Simulation summary

Task: estimate the r2SCAN meta-GGA result for trigonal barium magnesium copper phosphide BaMgCu2P2 (space group P-3m1, no. 164) (remark: without LO-TO splitting).
Answer: highest zone-center phonon frequency 270 cm⁻¹

Task: estimate the HSE12 result for A-type Y2O3 (remark: without LO-TO splitting).
Answer: highest zone-center phonon frequency 510 cm⁻¹
Experimentally, Y2O3 (Ia-3) has a highest zone-centre phonon of 592 cm⁻¹ (powder, Raman).

Task: estimate the r2SCAN meta-GGA result for tetragonal W2Mo2Si7Ge (space group I4mm, no. 107) (remark: without LO-TO splitting).
Answer: highest zone-center phonon frequency 438 cm⁻¹

Q: What does r2SCAN+D3(BJ) give for trigonal hafnium zirconium tin selenide HfZrSnSe6 (space group P312, no. 149) (remark: without LO-TO splitting)?
A: The highest zone-center phonon frequency is 241 cm⁻¹.

Task: estimate the r2SCAN meta-GGA result for tetragonal intermetallic Co2NiAl (space group P4/mmm, no. 123) (under 12 GPa pressure) (remark: without LO-TO splitting).
Answer: highest zone-center phonon frequency 391 cm⁻¹

Task: estimate the DFT (PBEsol) result for tetragonal Zn2SbBr (space group P-4m2, no. 115) (remark: without LO-TO splitting).
Answer: highest zone-center phonon frequency 249 cm⁻¹

Task: estimate the DFT (PBEsol) result for monoclinic Ag4ZrTe3S (space group Cm, no. 8) (constrained to the Ag4TiTe3S lattice) (remark: without LO-TO splitting).
Answer: highest zone-center phonon frequency 374 cm⁻¹

Q: What does rVV10 give for monoclinic ZrSe2Br2 (space group C2/m, no. 12) (-3.6% (001) biaxial strain) (remark: without LO-TO splitting)?
A: The highest zone-center phonon frequency is 301 cm⁻¹.

Q: What does r2SCAN meta-GGA give for rhombohedral CsLaSSe (space group R3m, no. 160) (remark: without LO-TO splitting)?
A: The highest zone-center phonon frequency is 217 cm⁻¹.

Q: What does DFT (PBEsol) give for cubic nickel germanide Ni7Ge (space group Fm-3m, no. 225) ((001) plane strained biaxially by +3.6%, remaining dimensions unchanged) (remark: without LO-TO splitting)?
A: The highest zone-center phonon frequency is 267 cm⁻¹.

Q: What does r2SCAN meta-GGA give for rhombohedral Sr3Zn3BiAs2H3 (space group R3, no. 146) (under 7.5 GPa pressure) (remark: without LO-TO splitting)?
A: The highest zone-center phonon frequency is 1338 cm⁻¹.

Q: What does DFT (PBEsol) give for BaPdTe (space group F-43m) (remark: without LO-TO splitting)?
A: The highest zone-center phonon frequency is 125 cm⁻¹.